Calculated properties

PRuS (space group #14) by DFT (PBEsol) => energy of formation -0.69 eV per atom
L12 Pd3Sn (space group Pm-3m) by DFT (PBEsol) => volume 15.7 Å³ per atom [experiment: volume = 15.61 Å³/atom (diffraction)]
CoPdSi2 (space group #31), (2,2) superlattice by HSE12 => computed band gap 0.00 eV
scheelite-type calcium molybdate by DFT (r2SCAN) => volume 13.0 Å³ per atom [experiment: volume = 12.98 Å³/atom (diffraction)]
CoCu6IrNiPt (space group #6), (1,1) superlattice by DFT (PBEsol) => net moment 0.15 μB per atom
CoGeSi (space group #127), (1,1) superlattice by DFT (r2SCAN) => density 6.928 g/cm³, mean distance to the nearest neighbour 2.424 Å, lattice constant a 5.570 Å, lattice constant c 4.933 Å, mean distance from Ge to its 15 nearest neighbours 2.799 Å, mean distance from Si to its 15 nearest neighbours 2.793 Å
β-Sn (space group I41/amd) by PBEsol+D3(BJ) => volume 25.6 Å³ per atom [experiment: volume = 27.06 Å³/atom (298 K, diffraction)]
Pb3SSeSn3Te4 (space group #6), (1,1) superlattice by DFT (r2SCAN) (remark: doubtful) => hole mass (harmonic mean over directions) 0.106 m_e
BiRh2S2Sb (space group #4), (4,4) superlattice by hybrid DFT (HSE06) => computed band gap 1.17 eV
HfCrCu6 (space group P4/mmm), 1 + 1 superlattice by vdW-DF-cx => density of states within about 0.4 eV of the Fermi level 0.699 states/eV per atom, spin polarisation near the Fermi level -5.24 %, largest spin moment on one atom 3.479 μB
CaMg2S3 (space group #164) by TASK => mean electron mass 0.49 electron masses
AlGaNiPt2Ti (space group #25), (2,2) superlattice by hybrid DFT (HSE06) (remark: doubtful: it includes the strain energy of another functional's geometry) => energy of formation -0.76 eV per atom